crystal & symmetry & system & expt. & functional & remark & result \\
\hline
Bi₂VAsO₈ & I-4 & - & - & TASK & - & strong-absorption edge at α = 10 × 10⁴ cm⁻¹ 3.201 eV; R(589 nm) 16.57 %; refractive index at a wavelength of 589 nm 2.373; optical constant k at λ = 589 nm 0.000; refractive index at a wavelength of 193 nm 2.409; optical constant k at λ = 193 nm 1.020 \\
Ti₂Mn₂Pt₂AlGe & P-4m2 & - & - & DFT (PBEsol) & - & theoretical density 10.67 g cm⁻³; average nearest-neighbor distance ⟨d_NN⟩ 2.576 Å; a-axis lattice constant 4.132 Å; c-axis lattice parameter 6.336 Å; average distance from the Pt site to its 8 nearest neighbors 2.604 Å \\
Fe₄CoNi₂ & Fmm2 & under biaxial strain of +2% in the (001) plane & - & PET-OMat-S (machine-learned potential) & - & energy relative to the unstrained structure 8.020 meV per atom; mean in-plane stress (negative in compression) 5.438 GPa \\
TiMoNiGa₅ & Pmm2 & - & - & PET-OMat-S (machine-learned potential) & without LO-TO splitting & highest optical phonon frequency at Γ 293 1/cm \\
ordered Sr₀.₅Ca₀.₅Pt₂Sb₂ & P4mm & under biaxial strain of +4.5% in the (001) plane & - & r2SCAN meta-GGA & - & mean in-plane stress (negative in compression) 3.420 GPa \\
ordered LaAs₀.₅Sb₀.₅ & P4/mmm & - & - & DFT (PBEsol) & - & atomic volume 31 Å3/atom \\
YFeO₃ & Imma & - & YFeO3 (Pnma): volume 11.19 Å³/atom (diffraction) & MACE-MPA-0 (machine-learned potential) & - & atomic volume 12 Å3/atom \\
ordered Ga₀.₅Al₀.₅Se & I4/mcm & under biaxial strain of +0.5% in the (001) plane & - & Hartree-Fock & - & calculated band gap 5.3 eV \\
PbLaBiZrO6 & R3 & - & - & vdW-DF2 & - & strong-absorption edge at α = 10 × 10⁴ cm⁻¹ 3.350 eV; R(589 nm) 19.73 %; refractive index at a wavelength of 589 nm 2.598; optical constant k at λ = 589 nm 0.000; refractive index at a wavelength of 193 nm 1.702; optical constant k at λ = 193 nm 1.687 \\
CuF₂ & Cmce & in the AuF₂ lattice & unstrained CuF2 (monoclinic distorted rutile, P21/c): ordered moment 0.75 μB (for Cu, neutron powder diffraction) & rMGGAC & - & max. atomic spin moment m_s 0.844 μB \\
Ga₆In₂N & Fm-3m & - & - & HSE06 hybrid DFT & doubtful & electronic density of states near the Fermi level (within about 0.2 eV) 0.290 states/eV per atom \\
Ca₃CoC₄ & C2/m & - & - & DFT-LDA & - & atomic volume 14 Å3/atom \\
lapieite (CuNiSbS₃) & - & (001) plane strained biaxially by +1%, remaining dimensions unchanged & - & DFT (PBEsol) & doubtful: the gap is so narrow that the bands may be inverted & reciprocal of the direction-averaged inverse hole effective mass 0.624 m_0 \\
Ta₂TiNb₃C₆ & P3m1 & - & - & PET-MAD-S 1.6 (machine-learned potential) & - & c44 71.10 GPa; isotropic Poisson ratio (VRH) 0.346; longitudinal wave velocity of the polycrystalline aggregate 6.294 km/s; polycrystalline transverse sound velocity 3.051 km/s; elastic Debye temperature θ_D 424.4 K \\
MgNi₂Ga & P4/mmm & - & - & optB86b-vdW & doubtful: it includes the strain energy of another functional's geometry & relative energy E_rel (reference: Fm-3m ordering) 15.99 meV per atom \\
V₂CrB₆ & P6/mmm & - & - & TM & - & electronic density of states near the Fermi level (within about 0.2 eV) 0.427 states/eV per atom; spin polarization P close to the Fermi level -2.54 %; max. atomic spin moment m_s 1.308 μB \\